| Compound | Space group | Case | experiment | Theory | Remark | Result |
|---|---|---|---|---|---|---|
| gallium aluminum nitride GaAl₂N₃ | P3m1 | - | GaAl2N3 (alloy, P63mc): refractive index = 2.176 (film, in the basal plane, prism coupling at 632.8 nm) | DFT-PBEsol | - | lowest optical phonon at the zone centre (negative if imaginary) 144.6 cm⁻¹; mean electronic relative permittivity 4.984; long-wavelength refractive index (mean over directions) 2.232; birefringence (extraordinary less ordinary index) -0.003 |
| Ba5LiZn4 | P4/mmm | - | - | WC | - | density of states within about 0.2 eV of the Fermi level 0.786 states/eV per atom |
| Sc-Mn-Zn compound ScMn₂Zn₄ | I4/mmm | - | - | DFT-PBEsol | not the ground state | elastic constant C13 40.89 GPa; elastic constant C33 141.2 GPa; elastic constant C44 50.38 GPa; largest spin moment on one atom 2.683 μB; Poisson's ratio (Hill average) 0.229; longitudinal speed of sound in a polycrystal 4.924 km/s |
| NbMo2Pt2Ga6 | Cm | - | - | DFT-r2SCAN | - | formation energy -0.2 eV per atom |
| orthorhombic Cr₂B | - | +2.4% equibiaxial strain in (001) | unstrained Cr2B (Fddd): band gap = 0 eV (a metal, no gap) | DFT-r2SCAN | - | theoretical band gap 0.0 eV |
| tin nitride Sn₄N₅ | C2/m | - | - | MACE-MPA-0 (machine-learned potential) | - | volume 14 Å³ per atom |
| W-Co-Al compound W₃Co₃Al₂ | R32 | - | - | EAM (force field) | - | lowest optical phonon at the zone centre (negative if imaginary) 75.65 cm⁻¹ |
| tantalum cobalt germanide Ta₃Co₄Ge₄ | Immm | - | - | SevenNet-l3i5 (machine-learned potential) | - | volume 14 Å³ per atom |